NaSbF6 (R-3) / r²SCAN (remark: doubtful) / unit cell dimension a 5.216 angstrom / unit-cell edge length c 14.83 angstrom
Pd4Au (Immm), +0.5% biaxial strain in the (010) plane / r²SCAN / unit cell dimension a 2.821 angstrom / lattice constant b 3.885 angstrom / unit-cell edge length c 14.10 angstrom / D_calc 13.38 g/cm^3 / mean distance to the closest neighbouring atom 2.769 angstrom / d_min(Pd–first shell) 2.760 angstrom
MgHg2ZnSe4 (R3m), +1.6% uniaxial strain along [0001] / r²SCAN / unit cell dimension a 4.215 angstrom / unit-cell edge length c 42.25 angstrom / D_calc 6.182 g/cm^3 / mean distance to the closest neighbouring atom 2.565 angstrom / d_min(Mg–first shell) 2.575 angstrom / maximum first-shell bond length around magnesium 2.590 angstrom
tetragonal V3Mo5 (P4/mmm) / r²SCAN / unit cell dimension a 3.083 angstrom / unit-cell edge length c 12.32 angstrom / D_calc 8.968 g/cm^3 / mean distance to the closest neighbouring atom 2.664 angstrom / d_min(V–first shell) 2.655 angstrom / maximum first-shell bond length around vanadium 2.673 angstrom
tetragonal ordered Ba0.5Sr1.5Zn (P4mm), uniaxially strained by +1% along [001] / r²SCAN / unit cell dimension a 3.990 angstrom / unit-cell edge length c 14.75 angstrom / D_calc 3.755 g/cm^3 / mean distance to the closest neighbouring atom 3.388 angstrom / d_min(Sr–first shell) 3.352 angstrom / maximum first-shell bond length around strontium 4.465 angstrom
trigonal ordered In0.5Ga0.5S0.5Te0.5 (P-3m1), biaxially strained by -1% in the (0001) plane / r2SCAN+D3(BJ) / unit cell dimension a 3.911 angstrom / unit-cell edge length c 16.74 angstrom / D_calc 5.154 g/cm^3 / mean distance to the closest neighbouring atom 2.561 angstrom / d_min(In–first shell) 2.607 angstrom / maximum first-shell bond length around indium 2.763 angstrom
rhombohedral BaBi2Al2O7 (R32), biaxially strained by -0.75% in the (0001) plane / HSE / unit cell dimension a 5.483 angstrom / unit-cell edge length c 24.39 angstrom / D_calc 5.658 g/cm^3 / mean distance to the closest neighbouring atom 1.887 angstrom / d_min(Bi–first shell) 2.055 angstrom / maximum first-shell bond length around bismuth 2.055 angstrom
rhombohedral Ir2Cu2Ni (R-3m) / r²SCAN / unit cell dimension a 2.650 angstrom / unit-cell edge length c 31.28 angstrom / D_calc 14.93 g/cm^3 / mean distance to the closest neighbouring atom 2.545 angstrom
tetragonal ordered Cd0.5Zn0.5SiP2 (I-4) / r²SCAN / unit cell dimension a 5.526 angstrom / unit-cell edge length c 10.52 angstrom / D_calc 3.702 g/cm^3 / mean distance to the closest neighbouring atom 2.306 angstrom
rhombohedral Ba2La4SO7 (R3m), biaxially strained by +3% in the (0001) plane / HSE / unit cell dimension a 7.775 angstrom / unit-cell edge length c 17.93 angstrom / D_calc 5.172 g/cm^3 / mean distance to the closest neighbouring atom 2.491 angstrom / d_min(La–first shell) 2.428 angstrom / maximum first-shell bond length around lanthanum 2.582 angstrom
CO2 (P42/mnm), at 2 GPa / HSE06+D3 / unit cell dimension a 4.091 angstrom / unit-cell edge length c 4.612 angstrom / D_calc 1.894 g/cm^3 / mean distance to the closest neighbouring atom 1.161 angstrom / d_min(O–first shell) 1.161 angstrom / maximum first-shell bond length around oxygen 1.161 angstrom [observed: CO2 (solid, Pa-3) at ambient pressure: density = 1.563 g/cm³ (dry ice)]
trigonal ordered Nb0.5Ta0.5SiC2 (P3m1), uniaxially strained by -1.6% along [11-20] / r²SCAN / unit cell dimension a 3.215 angstrom / unit-cell edge length c 11.02 angstrom / D_calc 6.430 g/cm^3 / mean distance to the closest neighbouring atom 1.951 angstrom / d_min(Nb–first shell) 2.038 angstrom / maximum first-shell bond length around niobium 2.210 angstrom
tetragonal ZnInAlTe4 (I-4) / r²SCAN / unit cell dimension a 6.197 angstrom / unit-cell edge length c 11.99 angstrom / D_calc 5.176 g/cm^3 / mean distance to the closest neighbouring atom 2.667 angstrom
orthorhombic WP2, biaxially strained by -1% in the (100) plane / r²SCAN / unit cell dimension a 3.203 angstrom / lattice constant b 11.06 angstrom / unit-cell edge length c 4.941 angstrom / D_calc 9.326 g/cm^3 / mean distance to the closest neighbouring atom 2.256 angstrom / d_min(P–first shell) 2.145 angstrom [observed: WP2 (Cmc21): a = 3.165, b = 11.16, c = 4.973 Å (diffraction, on the paper's own axes); unstrained WP2 (MoP2 type, Cmc21): density = 9.17 g/cm³]
orthorhombic Ca2MgPd2 (Immm), biaxially strained by +2.4% in the (001) plane / r²SCAN / unit cell dimension a 4.413 angstrom / lattice constant b 6.046 angstrom / unit-cell edge length c 8.709 angstrom / D_calc 4.534 g/cm^3 / mean distance to the closest neighbouring atom 2.863 angstrom / d_min(Ca–first shell) 3.066 angstrom
Zr2Si2TeSe (P4mm) / r²SCAN / unit cell dimension a 3.631 angstrom / unit-cell edge length c 9.512 angstrom / D_calc 5.895 g/cm^3 / mean distance to the closest neighbouring atom 2.734 angstrom / d_min(Zr–first shell) 2.771 angstrom / maximum first-shell bond length around zirconium 2.927 angstrom